Computed values

When Ga2ZrSe4 in P63/mmc is calculated with HSE, the volume per atom is 28.1 Å³ per atom.
We ran r²SCAN on the (11-20) face of trigonal Zn10CuTlS12 in P3 (against: water) and found that its ionisation energy I at the semilocal level is 5.51 eV and its depth of the conduction band minimum below the vacuum level in semilocal DFT is 4.44 eV.
We ran r²SCAN on hexagonal Ba3Si2O7 in P63/mmc and found that its net magnetic moment μ is 0.00 μB/atom.
When Ruddlesden–Popper GTOS is calculated with r²SCAN, the maximum atomic magnetic moment μ_max is 6.91 μ_B, the μ0M is 0.00 T and the magnetic energy difference ΔE = E_other − EFM (lowest-energy other order) is -2 meV per magnetic atom.
When hcp aluminium in P63/mmc is calculated with r²SCAN, the modulus of rigidity is 29 GPa and the Young's modulus E is 78 GPa. In experiments on Al (Fm-3m), the shear modulus is 27 GPa (291 K). In experiments on Al (fcc, Fm-3m), the Young's modulus is 68.9 GPa (298 K).
When rhombohedral CuLiO2 in R-3m is calculated with r²SCAN, the modulus of rigidity is 81 GPa and the Young's modulus E is 202 GPa.
We ran r2SCAN+rVV10, against HSE06's band edges on the Sb_Te defect in tetragonal ordered Hg0.5Cd0.5Te in P42/m and found that its donor energy level below the bottom of the conduction band is 1.19 eV, its acceptor CTL w.r.t. VBM is 0.93 eV, its trap depth of the deepest defect level, relative to the nearest band edge is 0.93 eV, its photon energy at the acceptor emission maximum is 0.71 eV and its classical capture barrier height in the configuration coordinate diagram is 0.37 eV.
When the (211) face of cubic Th2Ac2O7 in Fd-3m is calculated with r2SCAN+rVV10, the surface energy per unit area is 1.55 J/m^2.
When HfZnSi in Pnma is calculated with r²SCAN, the volume per atom is 15.8 Å³ per atom.
We ran r2SCAN+rVV10 on K2NiF4-type MgRb2F4 in I4/mmm and found that its net magnetic moment μ is 0.00 μB/atom.
When Cs2C2O4 in Pbam is calculated with HSE, the theoretical Eg^dir is 4.95 eV and the theoretical energy gap including spin-orbit interaction is 4.86 eV.
We ran DD-r2SCANH with spin-orbit coupling on cubic trizirconium tetranitride and found that its difference between the lowest direct and fundamental band gaps (E_dir − Eg) in DD-r2SCANH is 0.00 eV.
We ran r²SCAN on trigonal Ga2Zn8O11 in P-3m1 and found that its net magnetic moment μ is 0.00 μB/atom.
We ran r²SCAN on Zr3Te in P42/n and found that its bulk modulus K is 113 GPa.
We ran r2SCAN+D4 on trigonal Ra2S in P-3m1 and found that its volume per atom is 49.3 Å³ per atom.
When the (132) face of orthorhombic IrY3O in Cmcm is calculated with r²SCAN, the surface energy per unit area is 1.07 J/m^2.
When orthorhombic Zr2Se in Pnnm is calculated with r2SCAN+rVV10, the volume per atom is 20.1 Å³ per atom. Measurements on it find a volume of 19.98 Å³/atom (diffraction).
When the v_Ca^{0} defect in tetragonal CaSr4Si3 in I4/mcm (Ca-rich) is calculated with r²SCAN, the formation energy E_f is 1.77 eV.
When tetragonal Nb5S2 in I4/mmm is calculated with r2SCAN+rVV10, the ΔEf is -0.68 eV per atom.
When trigonal Cu2BaGeSe2S2 in P3121 is calculated with r²SCAN, the theoretical band gap Eg is 1.16 eV.
We ran r²SCAN on Na8Au2Te5Cl30 in P-1 and found that its D_calc is 2.95 g/cm3, its E_compound − E_competing phases is 32 meV/atom and its cohesive energy per atom is 2.61 eV per atom.
We ran HSE on Sr3P2 in Ia-3 and found that its theoretical band gap Eg is 2.02 eV.
When orthorhombic SnCdAg2Te2Se2 in Fmm2 is calculated with r2SCAN+rVV10, the ΔEf is -0.29 eV per atom.
We ran r²SCAN on hexagonal Cu3Ni9Ge4Si2 in P-62m and found that its volume per atom is 11.6 Å³ per atom.